First-principles data

HSE predicts that Cu₂SiTe₃ [Imm2] has a computed electronic band gap of 0.1 eV. r2SCAN+rVV10 gives Li₃AgBi₄Se₈ [R3̄m] a computed electronic band gap of 1.0 eV. HSE predicts that Na5Au3Hf4O12 [P-62m] has a computed electronic band gap of 3.2 eV. HSE gives lanthanum borate (LaBO₃) [R3̄c] a computed electronic band gap of 6.4 eV. HSE gives InGa₂AsSe₃ [Pmm2] a computed electronic band gap of 1.2 eV. HSE gives BiHf₇Zr₈O₃₂ [P4̄2m] a computed electronic band gap of 1.8 eV. r²SCAN gives YScN₂ [R3̄m] a computed electronic band gap of 0.4 eV. HSE predicts that Al₄Nb₃O₁₄ [P3] has a computed electronic band gap of 1.3 eV. HSE gives BaPtI [Pnma] a computed electronic band gap of 0.0 eV. HSEsol predicts that MgZnBeTe3 [Cc] has a computed electronic band gap of 3.0 eV. HSE predicts that GaGe₂P [Pmm2] has a computed electronic band gap of 0.0 eV. r2SCAN+rVV10 predicts that V₂W₈Mo₂O₃₅ [P1̄] has a computed electronic band gap of 1.6 eV. HSE gives SrSi6N8 [Imm2] a computed electronic band gap of 4.5 eV. Measurements on it find a band gap of 3.6 eV (powder, diffuse reflectance edge). DD-r2SCANH with spin-orbit coupling gives RuTeSe [Pmn2₁] a computed electronic band gap of 1.0 eV. DD-r2SCANH with spin-orbit coupling gives lead(II) oxide (PbO) [P4/nmm] a computed electronic band gap of 2.7 eV. Experimentally, it has a band gap of 1.9 eV (tetragonal alpha-PbO, optical measurement). HSE gives BiAsSe₃ [C2/m] a computed electronic band gap of 1.1 eV. HSE predicts that D022 NbGa₃ has a computed electronic band gap of 0.0 eV. G0W0 with spin-orbit coupling gives Ca₂Y₂Te₅ [P3̄m1] a computed electronic band gap of 2.1 eV. TASK gives gallium trichloride (GaCl₃) [P3̄1m] a computed electronic band gap of 5.0 eV. HSE gives HgSbF₇ [Pnma] a computed electronic band gap of 4.0 eV. r2SCAN+rVV10 predicts that 2H-tantalum ditelluride has a computed electronic band gap of 0.0 eV. As measured, TaTe2 (C2/m) has a band gap of 0 eV (metallic, no gap). GGA-PBEsol predicts that CaRh₂O₄ [Cmcm] has a computed electronic band gap of 0.3 eV. HSE predicts that MgO2 [Pnnm] has a computed electronic band gap of 5.7 eV. Measurements on MgO2 (Pa-3) find an optical gap of 4.41 eV (nanostructure, UV-Vis absorption). HSE gives Ca₇Ag₂₄AuF₄₈ [Cmm2] a computed electronic band gap of 0.3 eV.